Y12Co35AuB24 in Cmmm by r²SCAN -> average volume per atom 10.9 Å³ per atom
MoO2 in I4_1/amd, #141 by r2SCAN+U -> average volume per atom 12.9 Å³ per atom [measured: MoO2 (P21/c): volume 10.83 Å³/atom (diffraction)]
SbP2N4 in R3m, #160 by r2SCAN+rVV10 -> average volume per atom 13.9 Å³ per atom
Cr4C3 in Pm-3m by r²SCAN -> average volume per atom 9.7 Å³ per atom
Nb8Cs3O12 in I4/mmm, #139 by r²SCAN -> average volume per atom 15.8 Å³ per atom
PtRb2H4 in P4_2/mnm, #136 by r²SCAN -> average volume per atom 20.7 Å³ per atom
Gd2S3 in Pnma by r²SCAN -> average volume per atom 22.2 Å³ per atom [measured: volume 22.06 Å³/atom (293 K, diffraction)]
NiZrSb in Pnma, #62 by r²SCAN -> average volume per atom 17.8 Å³ per atom
OsSmGe in I4/mmm, #139 by r²SCAN -> average volume per atom 20.7 Å³ per atom
Cu8WMo3Te16 in P-4m2 by r2SCAN+rVV10 -> average volume per atom 27.6 Å³ per atom
Ti5Mg2N8 in C2/m, #12 by r²SCAN -> average volume per atom 10.2 Å³ per atom
Nb4Na13O17 in P-1, #2 by r²SCAN -> average volume per atom 12.1 Å³ per atom
LaCs4H2S2 in P-3m1, #164 by r²SCAN -> average volume per atom 38.2 Å³ per atom
Ni4CuCa3Sr3O15 in P1, #1 by r²SCAN -> average volume per atom 11.9 Å³ per atom
Ni6Ge2B in P-62m, #189 by r²SCAN -> average volume per atom 10.6 Å³ per atom
Ni3Sr4O10 in Cmce, #64 by r²SCAN -> average volume per atom 12.2 Å³ per atom
tetragonal BiOCl by r²SCAN -> average volume per atom 19.2 Å³ per atom [measured: volume 18.49 Å³/atom (293 K, diffraction)]
Co2TeO6 in P4_2/mnm, #136 by r2SCAN+U -> average volume per atom 9.6 Å³ per atom
Pt3Zn4Ag4O12 in R3m, #160 by HSE06 -> average volume per atom 13.2 Å³ per atom
BeB2 in P-3m1, #164 by r²SCAN -> average volume per atom 7.3 Å³ per atom
Tl3Pd5 in Cmcm, #63 by r²SCAN -> average volume per atom 18.4 Å³ per atom
GaCuRbSb2O8 in Pm, #6 by r²SCAN -> average volume per atom 12.7 Å³ per atom
ZrU2O4Cl8 in P-1, #2 by r²SCAN -> average volume per atom 26.1 Å³ per atom
CuIrNi4TaTe2 in C2/m, #12 by r²SCAN -> average volume per atom 15.7 Å³ per atom
V11Sc3C12 in P-1, #2 by r²SCAN -> average volume per atom 10.4 Å³ per atom
SnHg2Se4 in I-4, #82 by r2SCAN+rVV10 -> average volume per atom 28.1 Å³ per atom [measured: volume 27.55 Å³/atom (diffraction)]
Bi2SnIn4Te in P4mm, #99 by r2SCAN+rVV10 -> average volume per atom 29.7 Å³ per atom
Mg5Pb5Ag8Li2S20 in I-4, #82 by r2SCAN+rVV10 -> average volume per atom 19.5 Å³ per atom
Hf7PdGe16O48 in P2, #3 by r²SCAN -> average volume per atom 13.8 Å³ per atom
Rh7Ru5 in P3m1, #156 by r²SCAN -> average volume per atom 13.6 Å³ per atom
V6Mg6LiO13 in R-3, #148 by r²SCAN -> average volume per atom 9.4 Å³ per atom
Ca15Ge7Si2O32 in P1, #1 by r²SCAN -> average volume per atom 14.3 Å³ per atom